Computed values

Sn₃Ba₂O₈ (C2/m), (001) plane strained biaxially by +1.5% by hybrid DFT (HSE06) → computed E_g 3.87 eV
AgNa₂RbSO (Pmn2₁) by DFT (PBEsol) → transverse acoustic velocity v_T in polycrystalline form 1.774 km/s, Debye characteristic temperature from elastic data 205.4 K
MgAs₂O₆ (P3̄1m) by hybrid DFT (HSE06) → lowest Γ-point phonon frequency excluding acoustic modes (imaginary reported as negative) 204.2 1/cm
ZnCdMg₄O₆ (P2/m) by DFT (PBEsol) → transverse acoustic velocity v_T in polycrystalline form 4.081 km/s, Debye characteristic temperature from elastic data 626.6 K
AlIn₂YN₄ (Cmmm) by DFT (r2SCAN) (remark: without LO-TO splitting) → maximum zone-center phonon frequency (no LO-TO splitting) 618 1/cm
CoPt4Ni (P4/mmm) by DFT (LDA) → computed E_g 0.00 eV
GaBAs2 (P-4m2), at 9 GPa by DFT (PBEsol) → computed direct band gap 0.438 eV
GaZn₂LiSe₄ (I4̄2m) by MACE-MPA-0 (machine-learned potential) → ΔE_f -0.83 eV/atom
RbBr₃ (P1̄), in the unit cell of KBr₃ by DFT (r2SCAN) → lowest Γ-point phonon frequency excluding acoustic modes (imaginary reported as negative) 17.96 1/cm
BaSrMg4 (F-43m) by mBEEF → ΔE_f -0.08 eV/atom
YLiSeTe (P3m1), in the unit cell of LiScSeTe by hybrid DFT (HSE06) → computed E_g 2.00 eV
PtIr₂Zr (Cmmm) by rev-vdW-DF2 → density of states N(E) averaged over approximately E_F ± 0.4 eV 0.546 states/eV per atom
Ru₂Ge₃ (P4̄c2), pressurized to 12 GPa by hybrid DFT (HSE06) → volume per atom 14.2 A^3/atom [measured: Ru2Ge3 (P-4c2) at ambient pressure: volume = 14.76 Å³/atom (diffraction)]
Cu2TaNbO6 (C2/m) by MACE-MPA-0 (machine-learned potential) → bulk modulus 57 GPa
ZnO (R3m) by PBEsol+D3(BJ) → volume per atom 11.5 A^3/atom [measured: ZnO (P63mc): volume = 11.90 Å³/atom (298 K, diffraction)]
TlRbKI₃ (C2/c) by SOGGA (remark: doubtful) → harmonic average of the effective mass of holes over crystal directions 0.853 m₀
PtSrO₃ (Cmcm) by PET-OMAD-S (machine-learned potential) → Hill-averaged shear modulus G_H 71.25 GPa, VRH-averaged elastic modulus E 185.3 GPa, polycrystalline Poisson's ratio ν (Hill average) 0.301, polycrystalline longitudinal sound velocity 5.285 km/s, transverse acoustic velocity v_T in polycrystalline form 2.821 km/s, Debye characteristic temperature from elastic data 406.8 K
Zn₃BeSe₂Te₂ (Pmm2) by DFT (r2SCAN) → harmonic average of the effective mass of holes over crystal directions 0.289 m₀
GaCuZn₄As (P4/mmm) by SevenNet-0 (machine-learned potential) (remark: without LO-TO splitting) → maximum zone-center phonon frequency (no LO-TO splitting) 155 1/cm
Ni₂NbSi₂ (I4/mmm) by N12 (remark: without LO-TO splitting) → maximum zone-center phonon frequency (no LO-TO splitting) 543 1/cm
AgHS (Aem2), (100) plane strained biaxially by -1.5% by r²SCAN+D3(BJ) (remark: doubtful: it relaxed to a cell whose proportions differ from the given one's by over 8%) → volume per atom 18.2 A^3/atom
Ta₂ScLaO₈ (C2) by SG4 → conduction-band effective mass 1.41 m₀
SbSeCl (C2/m), (100) plane strained biaxially by +2% by DFT (LDA) → computed E_g 0.70 eV
CaSr₂Te₃ (P3̄m1) by DFT (PBEsol) → harmonic average of the effective mass of holes over crystal directions 0.318 m₀, Hill-averaged shear modulus G_H 22.91 GPa, VRH-averaged elastic modulus E 57.05 GPa, c11 65.83 GPa, c12 19.25 GPa
CaTiIr2Ge (I-4m2) by optPBE-vdW → volume per atom 19.0 A^3/atom
Zn₂MgBeS₄ (P4̄2m), (100) plane strained biaxially by -0.5% by DFT (PBEsol) → lowest Γ-point phonon frequency excluding acoustic modes (imaginary reported as negative) 89.89 1/cm, mean clamped-ion dielectric constant 5.426, directionally averaged long-wavelength refractive index 2.329
ZnTe by DD-r²SCANH → computed E_g 2.50 eV [measured: band gap = 2.3 eV (zincblende)]
La₂N (P3̄m1) by hybrid DFT (HSE06) → density of states N(E) averaged over approximately E_F ± 0.2 eV 0.600 states/eV per atom, average Fermi velocity 4.644 10⁵ m/s, c11 104.5 GPa, c12 42.35 GPa, c13 14.30 GPa, c33 72.27 GPa
Mn₂OSe (P3m1), pressurized to 1 GPa by DFT (PBEsol) → computed E_g 0.00 eV
Sn₂Al₂Se₃S (Fmm2) by MACE-MPA-0 (machine-learned potential) → volume per atom 25.9 A^3/atom
Ba2Au3Pb (Pmm2), on the lattice of Ba2Au3Ge by BEEF-vdW → computed E_g 0.00 eV
AgAlS2 (P3m1) by optB88-vdW → volume per atom 18.8 A^3/atom [measured: volume = 18.14 Å³/atom (diffraction)]